In experiments on C16H10HgN4O2 (P-1) at ambient pressure, the volume is 10.44 Å³/atom (85 K, diffraction). With r2SCAN+D3(BJ), we obtain for C₁₆H₁₀HgN₄O₂ (#2) (pressure: 1.5 GPa) a volume per atom of 9.5 Å^3/atom. Calculations on KHgCl₃ (#221) with DFT (PBEsol) yield a volume per atom of 28.5 Å^3/atom. With AM05, we obtain for Ca₃TaO₆ (#12) ((100)-plane biaxial strain: +1.5%) a volume per atom of 13.8 Å^3/atom. With rMS-RPBEl, we obtain for CaInSbSe (#160) a volume per atom of 37.2 Å^3/atom. Experimentally, ZrO2 (P21/c) has a volume of 11.72 Å³/atom (diffraction). Calculations on zirconia (#12) with MACE-MPA-0 (machine-learned potential) yield a volume per atom of 15.4 Å^3/atom. Calculations on SrFeN₂ (#64) ((100)-plane biaxial strain: +1.5%) with DFT (PBEsol) yield a volume per atom of 13.8 Å^3/atom. Calculations on Mg₃Hg₃Se₂Te₄ (#156) with DFT (PBEsol) yield a volume per atom of 31.6 Å^3/atom. Calculations on carbon ditelluride (#72) (pressure: 6 GPa) with r2SCAN+D3(BJ) yield a volume per atom of 21.4 Å^3/atom.